V2AlO4 (space group Fd-3m, cubic) (Fd-3m symmetry before optimization) was studied in WC, where its DOS within ~0.4 eV of E_F equals 0.609 states/eV per atom, its spin polarisation of the electronic states near the Fermi level equals 44.83 % and its largest local spin magnetic moment μ_spin equals 1.731 μB. Within DFT (PBEsol), SnSi5C6 (space group C2, monoclinic) is found to have a conduction-band effective mass of 0.29 m₀. Within PET-MAD-S 1.6 (machine-learned potential), Sn5MgSe6 (space group Cmm2, orthorhombic) is found to have a formation energy of -0.41 eV/atom. cubic strontium fluoride was studied in rev-vdW-DF2 (remark: doubtful), where its lowest optical phonon frequency at Γ (imaginary shown as negative) equals 205.0 cm-1. Within DFT (PBE), In2GaAl3N6 (space group Cm) is found to have a conduction-band effective mass of 0.20 m₀. potassium iodide (space group Fm-3m, cubic) (under 8 GPa) was studied in GW (G0W0@PBE), where its calculated minimum direct band gap equals 6.677 eV. Experiment gives KI (NaCl structure, Fm-3m) at ambient pressure a band gap of 6.07 eV. CoIrSi2 (space group P4/mmm, tetragonal) was studied in DFT (PBEsol), where its volume per atom equals 11.8 Å³/atom. boron arsenide (space group P63/mmc, hexagonal) (+1% biaxial strain parallel to (0001)) was studied in DFT-LDA, where its volume per atom equals 17.8 Å³/atom. As measured, unstrained BAs (F-43m) has a volume of 13.63 Å³/atom (diffraction). Within DFT (PBE), ZnCo10Fe12B6 (space group Fm-3m, cubic) is found to have a magnetic moment per atom of 1.28 μB per atom. lead indium niobate (space group P4/mmm, tetragonal) was studied in DFT-LDA, where its ρ equals 8.996 g/cm³, its nearest-neighbor distance averaged over all atoms equals 2.126 angstrom, its a-axis lattice constant equals 4.038 angstrom, its c lattice constant equals 8.129 angstrom and its average of the 6 shortest interatomic distances from the Nb site equals 1.983 angstrom. Within DFT (r2SCAN), NbK6PSe8 (space group R3, rhombohedral) is found to have a direction-averaged hole mass m_h (harmonic mean) of 1.327 m₀. Within GW (G0W0@PBE), B1 zinc(II) oxide is found to have a calculated minimum direct band gap of 3.219 eV. Experiment gives ZnO (P63mc) a band gap of 3.2 eV (300 K). Within DFT-LDA, pentatungsten trisilicide (space group I4/mcm, tetragonal) is found to have a volume per atom of 14.0 Å³/atom. Within DFT (PBE), stannite SnHgCu2S4 is found to have a volume per atom of 22.3 Å³/atom. An isolated sheet of hafnium diselenide (in-plane uniaxial ε = +2.4%, ⊥ shortest lattice translation, other dimensions kept constant) was studied in DFT (PBEsol), where its E(ε) − E(0) equals 4.825 meV atom⁻¹ and its 2D uniaxial stress σ (positive in tension) equals 1.659 N/m. Within r2SCAN+rVV10, PbSi6C (space group P1, triclinic) is found to have a DOS within ~0.2 eV of E_F of 0.186 states/eV per atom. Ni5Ge3 (space group C2/c, monoclinic) (uniaxial strain ε = -2% along [001]) was studied in DFT (PBEsol), where its a-axis lattice constant equals 10.71 angstrom, its b equals 6.686 angstrom, its c lattice constant equals 6.160 angstrom, its ρ equals 8.912 g/cm³, its nearest-neighbor distance averaged over all atoms equals 2.361 angstrom and its shortest Ni nearest-neighbour distance equals 2.330 angstrom. PbSnSTe (space group Pmn21, orthorhombic) (-1% biaxial strain parallel to (010)) was studied in GW (G0W0@PBE), where its calculated minimum direct band gap equals 0.798 eV. Zn2CdMgO4 (space group P3m1, trigonal) (-2.25% biaxial strain in (0001), no Poisson relaxation) was studied in HSE06@PBE, where its calculated minimum direct band gap equals 1.921 eV. Hf3Na2Cl8 (space group R-3m, rhombohedral) (with the lattice vectors of Na2Ti3Cl8) was studied in DFT-LDA, where its DOS within ~0.4 eV of E_F equals 0.466 states/eV per atom. Within DFT (PBEsol), zinc-blende indium(III) phosphide is found to have an incompressibility of 67 GPa. Experimentally, it has a bulk modulus of 71 GPa (from measured elastic constants). Within PBE+U, NaLiMn2F7 (space group Imm2) is found to have a formation energy of -2.91 eV/atom. BiSb3STe5 (space group R3m, rhombohedral) was studied in PBE+D3(BJ), where its a-axis lattice constant equals 4.236 angstrom, its c lattice constant equals 58.75 angstrom, its ρ equals 6.789 g/cm³ and its nearest-neighbor distance averaged over all atoms equals 2.980 angstrom. CoMnB2 (space group Pmn21, orthorhombic) (uniaxial strain ε = -0.8% along [100]) was studied in DFT (PBE), where its volume per atom equals 8.0 Å³/atom.